Calculated properties

(010)-oriented orthorhombic TiO2 surface in Pnma, #62, 3.8 Å film by GGA-PBE → calculated band gap 3.58 eV [measured: bulk TiO2 (anatase, I41/amd): band gap = 3.2 eV (bulk value)]
rhombohedral ordered In0.5Ga0.5AlO3 in R32, #155 by GGA-PBE → calculated band gap 2.72 eV
(110)-oriented zincblende Si0.5Ge0.5 surface, 6.0 Å film, hydrogen-capped by HSE06@PBE → calculated band gap 2.17 eV [measured: Si0.5Ge0.5 (alloy, amorphous): optical gap = 1.43 eV (film, hydrogenated a-Si,Ge:H, about 50 at.% Ge, magnetron sputtered, Tauc plot)]
hexagonal SiO2 in P6_222, #180 by GGA-PBE → calculated band gap 5.59 eV [measured: SiO2 (amorphous, fused silica): band gap = 9.0 eV (298 K)]
3C-SiC by r²SCAN → calculated band gap 1.71 eV [measured: band gap = 2.2 eV (3C, bulk)]
orthorhombic ordered Sn0.5Ge0.5Se in Pmc2_1, #26, ultrathin sheet, 4 layers by GLLB-SC → calculated band gap 0.61 eV
NaHS, film with its surfaces parallel to the (100) planes, about 11 Å thick (on the ordered crystal's own axes), with K for the outermost Na by HSE06@PBE → calculated band gap 3.90 eV
cubic LaOF in F-43m, #216 by LDA → calculated band gap 5.09 eV
rhombohedral BeSiAs2 in R3m, #160 by rVV10 (remark: doubtful: so small a gap may close between the k-points) → calculated band gap 0.04 eV
(11-20)-oriented trigonal NbAlMo surface in P3m1, #156, 6.8 Å film by GGA-PBEsol → calculated band gap 0.00 eV
(100)-oriented orthorhombic SrCu2O3 surface in Pmmn, #59, 5.9 Å film by GGA-PBEsol → calculated band gap 0.00 eV
HfZrCl8 in P2 by GW (G0W0@PBEsol) → calculated band gap 6.07 eV
(101)-oriented tetragonal YB2C2 surface in P4/mbm, #127, 5.8 Å film by r²SCAN → calculated band gap 0.00 eV [measured: bulk YB2C2 (P4/mbm): band gap = 0 eV (a metal, no gap)]
Ta2VC3 in I4/mmm by GGA-PBEsol → calculated band gap 0.00 eV
tetragonal LiCuBr2 in P-4m2, #115, ultrathin sheet, 4 layers by PBE+D3(BJ) → calculated band gap 1.98 eV
rhombohedral ordered Na0.5Li0.5NO3 in R-3, #148 by HSE → calculated band gap 5.01 eV
SnSiC2 in P3m1, (11-20) surface, 8.4 Å film by GGA-PBEsol → calculated band gap 0.27 eV
ordered Al0.5Ga0.5Se0.5S0.5, ultrathin sheet by GGA-PBE → calculated band gap 2.11 eV
Mo2S3Se in P2/m, sheet, 1 layer by LDA → calculated band gap 1.72 eV [measured: Mo2S3Se (alloy, P63/mmc): optical gap = 1.79 eV (1 layer, photoluminescence)]
rocksalt PbTe in Fm-3m, #225 by revPBE → calculated band gap 0.73 eV [measured: band gap = 0.3 eV (rock-salt)]
(110)-oriented tetragonal Ti2AuCu surface in P4mm, #99, 6.8 Å film by GGA-PBE → calculated band gap 0.00 eV
rhombohedral ordered YSc0.5Ga0.5N2 in R3m, #160 by HSE → calculated band gap 1.53 eV
(110)-oriented zincblende CdTe surface in F-43m, #216, 11.4 Å film by rSCAN → calculated band gap 1.72 eV [measured: bulk CdTe (cubic, F-43m): band gap = 1.45 eV]
Ca2MoWO8 in I-4 by GGA-PBEsol → calculated band gap 3.54 eV
ordered Cd0.25Hg0.25Zn0.5Cl2, ultrathin sheet by HSE03 → calculated band gap 3.75 eV
TaSn2SSe5, ultrathin sheet by GGA-PBE → calculated band gap 0.00 eV
monoclinic Nb2SeS3Br4 in Cm, #8 by GGA-PBE → calculated band gap 1.13 eV
triclinic ordered In0.75Al0.125Ga0.125P in P1, #1 by MS2 → calculated band gap 1.19 eV
(010)-oriented orthorhombic PdSi surface, 8.6 Å film by GGA-PBEsol → calculated band gap 0.00 eV [measured: bulk PdSi (B31, Pnma): band gap = 0 eV (a metal, no gap)]
Hf4N3 in I4/mmm, (100) surface, 6.8 Å film by GGA-PBE → calculated band gap 0.00 eV
tetragonal SrTiO3 in I4/mcm by r²SCAN → calculated band gap 2.30 eV [measured: band gap = 3.22 eV (perovskite, single crystal, 8 K, photoluminescence)]
monoclinic HfO2 in P21/c, (010) surface, 7.7 Å film by HSE06@PBE → calculated band gap 3.35 eV [measured: bulk HfO2 (monoclinic, P21/c): band gap = 6.0 eV (approximate)]